DFT results

r²SCAN gives a ZrTiN₂(11-20) slab in P-6m2 (slab thickness = 4.6 Å) an average nearest-neighbor distance of 2.020 Å, a separation of the film's two opposite outermost atomic planes of 3.037 Å and a minimum distance between any two atoms of 1.928 Å. GGA-PBE predicts that a (001) slab of wulfenite (PbMoO₄) (slab thickness = 12.3 Å) has an E_vac − E_VBM of 7.2 eV. SevenNet-l3i5 (machine-learned potential) predicts that MgZnHg₂Te₄ in I-4 has an enthalpy of formation of -0.4 eV/atom. HSE06@PBE predicts that CdAl₂Se₄ in I4₁/amd has a calculated maximum gap around the Fermi energy of 2.384 eV and a calculated ε(lowest unoccupied) − ε(highest occupied) of 2.384 eV. In the lab, CdAl2Se4 (I-4) shows a band gap of 3.08 eV (13 K, optical energy gap). MACE-MPA-0 (machine-learned potential) gives orthorhombic CaH₂ an atomic volume of 12 Å^3/atom. In the lab, it shows a volume of 12.25 Å³/atom (150 K, diffraction). GGA-PBEsol predicts that a neutral Zr vacancy in ZrO2 in P42/nmc (24-atom cell) has an average outward displacement of the defect's nearest neighbors of 0.057 Å and a largest host-atom relaxation distance of 0.278 Å. GGA-PBE gives a sheet of ScSbSeSTe an average nearest-neighbor distance of 2.707 Å, a thickness between the outermost atoms of 6.844 Å, a unit-cell edge length a of 4.038 Å, a b-axis lattice constant of 6.990 Å, an average distance between Se and its 3 nearest neighbours of 2.724 Å and an average distance between S and its 3 nearest neighbours of 2.595 Å. HSE06@PBE gives I substituting for Te in pyrite-type MgTe2 in Pa-3 (1 in 16) (remark: doubtful) a calculated maximum gap around the Fermi energy of 0.943 eV. GGA-PBE gives a Mg₅Au(10-10) slab in R32 (slab thickness = 7.7 Å) an average nearest-neighbor distance of 2.795 Å, a separation of the film's two opposite outermost atomic planes of 7.020 Å and a minimum distance between any two atoms of 2.713 Å. vdW-DF-cx gives a neutral Mg antisite on the Zn site (site 4 of 4) in Mg₃Zn₄O₇ in R3m (42 atoms per supercell, pure elements as reference) (remark: doubtful: it includes the strain energy of another functional's geometry) a formation energy E_f of -2.3 eV. GGA-PBE predicts that a Ti₃CN₂(001) slab in I4/mmm (slab thickness = 12.7 Å) (remark: doubtful: it includes the strain energy of another functional's geometry) has a surface energy γ of 1.1 J/m^2. MACE-MPA-0+D3(BJ) (machine-learned potential) predicts that CeOS in P3m1 has a C11 of 130.4 GPa, a C12 of 48.24 GPa, a C13 of 22.17 GPa, a C33 of 66.44 GPa and a C44 of -6.48 GPa.